Computed values

compound	space group	case	method	remark	result	expt.
trigonal Fe2 O6 Sr1	#162	-	PBEsol	-	net magnetic moment μ 0.7 Bohr magnetons per atom	-
cubic Al1 Mg6 O8	#225	V_O[0] defect (5-fold site), 60 atoms per supercell, pure elements as reference	r²SCAN+rVV10	-	E_form 0.5 eV	-
ordered CoGa0.5Al0.5	-	thin (110)-oriented layer, ≈8 Å thick, Al → Mn substitution at the outermost Al sites	r2SCAN	-	average DOS within approximately ±0.2 eV of the Fermi level 0.528 states/eV per atom; spin polarization P close to the Fermi level -5.12 %; largest local magnetic moment (spin contribution) 3.727 Bohr magnetons	-
trigonal Cu3 In3 Ni4	#164	Au_Cu defect (6-fold site), 1 in every 9 substituted	PBEsol	-	average DOS within approximately ±0.4 eV of the Fermi level 0.568 states/eV per atom	-
rhombohedral Ba1 O3 Sn1 (11-20) surface	#148	8.5 Å thick	PBEsol	-	EA 3.2 eV	Ba1 O3 Sn1 (Pm-3m): electron affinity = 3.91 eV
hexagonal Mo3 Nb1 S4 Se4	#187	As_Se defect (next to 3 Nb), 1 in every 16 substituted	HSEsol	-	average DOS within approximately ±0.4 eV of the Fermi level 0.167 states/eV per atom	-
orthorhombic F1 La1 S1	#62	O_F defect, 1 in every 8 substituted	TASK	-	calculated largest eigenvalue gap in the neighborhood of the Fermi level 3.263 eV; calculated highest occupied to lowest unoccupied eigenvalue gap 1.042 eV	undoped F1 La1 S1 (P4/nmm): band gap = 2.8 eV (optical absorption edge)
monoclinic La2 O4 Zn1	#12	-	HSE06	-	enthalpy of formation -2.9 eV/atom	-
rhombohedral Mo1 O2 Sc1 (11-20) surface	#166	9.1 Å thick	MACE-MPA-0 (machine-learned potential)	-	E_surf 0.7 J m-2	-
MgMn2O8	P-3m1	sheet, 1 layer	mTASK	-	calculated lowest direct bandgap 2.498 eV	-
tetragonal Bi1 F4 Li1 (101) surface	#88	4.8 Å thick	SCAN+rVV10	doubtful: it includes the strain energy of another functional's geometry	E_surf 0.7 J m-2	-
orthorhombic In1 Sc1 Se3 Zn1 (110) surface	#63	7.5 Å thick	HISS	-	EA 3.1 eV	-
tetragonal Al1 Cu3 Ti4	#99	V_Cu[0] defect (site 3 of 3), 32 atoms per supercell, pure elements as reference	MACE-MPA-0 (machine-learned potential)	-	E_form 1.0 eV	-
tetragonal B2 Co1 Fe1 La1	#119	V_La[0] defect, 25-atom simulation cell	PBEsol	-	average DOS within approximately ±0.4 eV of the Fermi level 0.645 states/eV per atom	-
cubic Mg2 N1 Sr6	#225	Sr_i[0] defect, 36-atom simulation cell	r²SCAN+SOC	-	average DOS within approximately ±0.4 eV of the Fermi level 0.861 states/eV per atom	-
triclinic Pd5 S2	#2	Mn_Pd defect (10-fold site), 1 in every 20 substituted	r²SCAN+rVV10	-	spin polarization P close to the Fermi level 1.68 %; total spin magnetic moment of the cell 4.388 Bohr magnetons; largest local magnetic moment (spin contribution) 4.097 Bohr magnetons	-
SnPt2Se6	P-31m	-	LDA	doubtful	electron effective mass m* 0.54 m_0	-
rhombohedral ordered Hf3Nb3Sn0.5Si1.5	#148	-	MACE-MPA-0 (machine-learned potential)	-	mean atomic volume 18 Å³ per atom	-
trigonal ordered Hf0.5Zr0.5Se1.5Te0.5	#164	V_Zr[0] defect, 36 atoms per supercell, pure elements as reference	MACE-MPA-0 (machine-learned potential)	doubtful: it includes the strain energy of another functional's geometry	E_form 4.8 eV	-
trigonal Co5 Fe1 Pd2 (11-20) surface	#156	6.4 Å thick	PBEsol	-	net magnetic moment μ 1.5 Bohr magnetons per atom	-
monoclinic Al4 B3 Ga1 N8	#8	V_Al[0] defect (site 1 of 4), 32-atom simulation cell	ωB97X	doubtful: the cell, or its vacuum, may be too small for this result	calculated largest eigenvalue gap in the neighborhood of the Fermi level 7.091 eV; calculated highest occupied to lowest unoccupied eigenvalue gap 7.091 eV; total spin magnetic moment of the cell 1 Bohr magnetons; largest local magnetic moment (spin contribution) 0.612 Bohr magnetons	-
hexagonal C1 Ga1 Nb1 Ti1	#186	-	LDA	-	average DOS within approximately ±0.4 eV of the Fermi level 0.326 states/eV per atom	-
trigonal Cd6 S2 Se1 Te3	#156	V_S[0] defect (site 2 of 2), 36 atoms per supercell, pure elements as reference	r2SCAN	-	E_form 3.0 eV	-
As1 Si1	-	V_Si[0] defect (site 3 of 3) in a sheet, 36-atom supercell, As-rich conditions	WC	doubtful: it includes the strain energy of another functional's geometry	E_form 1.9 eV	-